First-principles data

Compound	Symmetry	observed	Method	Result
Sr2MnPt4Sn3	P-4m2	-	DFT (r2SCAN)	mass per unit volume 10 g/cm3
LaPd7Zn5	Imm2	-	DFT (r2SCAN)	optical reflectivity R at 450 nm 52 %; optical reflectivity R at 550 nm 55 %; optical reflectivity R at 633 nm 56 %; optical reflectivity R at 650 nm 56 %
Ag2ZnIn	P4mm	-	DFT (r2SCAN)	shortest Ag–Zn distance 2.73 Å; shortest Ag–In distance 2.88 Å
Pb3(PO4)2	C2/c	-	DFT (r2SCAN)	main component Vzz of the EFG tensor at P -0.84 ×10²¹ V/m²; EFG asymmetry parameter η at the P site 0.35
Sr6BiFe(BO3)6	R-3	-	r²SCAN+U	⟨μ_spin(Fe)⟩ including induced moments 5 μB
Sc3NiGe3	C2/m	-	DFT (r2SCAN)	real permittivity ε′ at 633 nm 5.7; imaginary part of the relative permittivity at 633 nm 15
CaLa2S2F4	I4/mmm	-	DFT (r2SCAN)	r2SCAN Eg w/o SOC 2.15 eV
Y3AgAl3	C2/m	-	DFT (r2SCAN)	C46 2.3 GPa
half-Heusler ScNiSb	F-43m	band gap 0.38 eV (Arrhenius fit of resistivity)	hybrid DFT (HSE06)	calculated smallest direct gap 1.55 eV; calculated band gap with SOC 0.35 eV; calculated minimum direct band gap with spin-orbit coupling 1.50 eV
La3Ag9Al2	Immm	-	DFT (r2SCAN)	unscreened intraband plasma energy 3.29 eV; lowest bare plasma energy over all polarisations 2.74 eV; lowest plasmon excitation energy 10.19 eV; negative of the ratio of the real to the imaginary part of the permittivity at 633 nm 0.67; solar absorptance αs (opaque) 33 %; daylight transmittance of a 10 nm film 31 %
La5Ga2Ge	I4/mcm	-	DFT (r2SCAN)	smallest gallium–gallium separation d_min 2.81 Å; shortest La–Ga distance 3.18 Å; shortest La–Ge distance 3.37 Å
V6FeIn	Pm-3	-	r²SCAN with spin–orbit coupling	spin-only magnetisation 0.11 T
RaIn2Po4	I422	-	r²SCAN shifted to the HSE06 gap with spin–orbit coupling	calculated E_onset − Eg 0.85 eV; E_onset (direct absorption, α = 10/μm) 1.59 eV; direct absorption coefficient at 589 nm 32 per μm; maximum theoretical PV efficiency for a 0.5-micrometer-thick absorber (direct absorption only) 2.6 %
CoMnCrO4	P4122	-	hybrid DFT (HSE06)	calculated smallest direct gap 1.86 eV
PtSn2	P2_1/c	-	DFT (r2SCAN)	dip position in the reflection spectrum 610 nm; reflectance at the dip 48 %
La2OSe2	Ibam	-	DFT (r2SCAN)	C11 80.5 GPa; C12 73.6 GPa; C13 48.6 GPa; C22 136 GPa; C23 44.9 GPa; C33 135 GPa